We ran vdW-DF-cx on Fe2GeO4 (Fd-3m) and found that its magnetic moment is 1.1 μB/atom.
When CeClMoO4 (Pc) is calculated with rev-vdW-DF2, the magnetic moment is 0.0 μB/atom.
When Bi2Ga4O9 (Pbam) is calculated with r2SCANh, the bulk modulus is 108 GPa. In experiments on it, the bulk modulus is 102 GPa (synchrotron powder XRD in diamond anvil cell).
We ran RPBE on BFeO4Pb (Pnma) and found that its isotropic shear modulus is 24.2 GPa, its isotropic Young's modulus is 61.1 GPa, its isotropic Poisson's ratio is 0.261, its elastic constant C11 is 33.6 GPa, its elastic constant C12 is 26.7 GPa and its elastic constant C13 is 39.9 GPa.
We ran B3LYP on alpha-Li2IrO3 (C2/m) and found that its magnetic moment is 0.0 μB/atom.
We ran SCAN on CsGeSe4Sm (P212121) and found that its lattice constant a is 6.777 Å, its lattice constant b is 7.123 Å and its lattice constant c is 18.481 Å. As measured, it has a = 6.707, b = 7.067, c = 18.334 Å (298 K, diffraction, on the paper's own axes).
We ran BLYP on skutterudite LaRu4Sb12 and found that its formation energy is -0.2 eV/atom.
When sphalerite-type copper(I) fluoride is calculated with MS2, the volume is 14 Å³/atom.